Calculated properties

Sc4ZrO (C2/c), +4.5% uniaxial strain along [100], other dimensions held by SevenNet-0 (machine-learned potential) -> strain energy 8.242 meV per atom, σ_uniaxial (tensile > 0) 2.082 GPa
FeCl2, sheet, on the lattice of CuCl2 by r2SCAN -> maximum spin magnetic moment on a single atom 3.601 μB
AlAgIrNb (#131) by SCAN (remark: doubtful: it includes the strain energy of another functional's geometry) -> E_f -0.3 eV atom⁻¹
HfBa₂Se₄ (#11) by r2SCAN (remark: doubtful) -> hole conductivity effective mass (directional harmonic mean) 1.381 m_0
Hf₂SnSrO₆ (#146) by MACE-MPA-0 (machine-learned potential) -> bulk modulus K 54 GPa
B2 RhAl (Pm-3m) by MACE-MPA-0 (machine-learned potential) -> cell volume per atom 14 Å3/atom
WTa₃ (#71) by PBEsol -> computed bandgap energy 0.0 eV
NiAs-type AlAs (P63/mmc), +2% uniaxial strain along [0001] by r2SCAN -> cell volume per atom 18 Å3/atom [lab value: unstrained AlAs (F-43m): volume 22.67 Å³/atom (diffraction)]
Hf4Ga2S (C2/m) by LDA (remark: doubtful: it includes the strain energy of another functional's geometry) -> E_f -0.9 eV atom⁻¹
beta′-ZnCu, -0.75% biaxial strain parallel to (111) by PET-OMAD-S (machine-learned potential) (remark: without LO-TO splitting) -> highest-frequency Γ mode without LO–TO splitting 214 cm-1
Zn₃CdO₄ (#166) by PBEsol+D3 (remark: doubtful) -> hole conductivity effective mass (directional harmonic mean) 0.751 m_0
CsHgN3O6 (R3), -4.5% biaxial strain in the (0001) plane by PBEsol+D3(BJ) (remark: doubtful) -> hole conductivity effective mass (directional harmonic mean) 1.228 m_0
InGaAlAs3 (I4mm) by PBEsol -> cell volume per atom 21 Å3/atom
Cu₃Co₄ (#139) by r2SCAN -> E_f 0.1 eV atom⁻¹
MnS₂ (#164) by LDA -> density of states within about 0.2 eV of the Fermi energy 0.753 states/eV per atom, mean carrier speed at the Fermi energy 3.137 10⁵ m/s, near-E_F spin polarization -25.39 %, maximum spin magnetic moment on a single atom 2.191 μB, E_MCA (positive: easy axis, negative: easy plane) -0.085 meV per atom, MCA energy density (+ easy axis, − easy plane) -0.911 MJ/m³ [lab value: MnS2 (pyrite, Pa-3): ordered moment 5 μB (for Mn)]
Al₂SbAsS₆Se₂ (#1) by r2SCAN (remark: doubtful) -> hole conductivity effective mass (directional harmonic mean) 1.507 m_0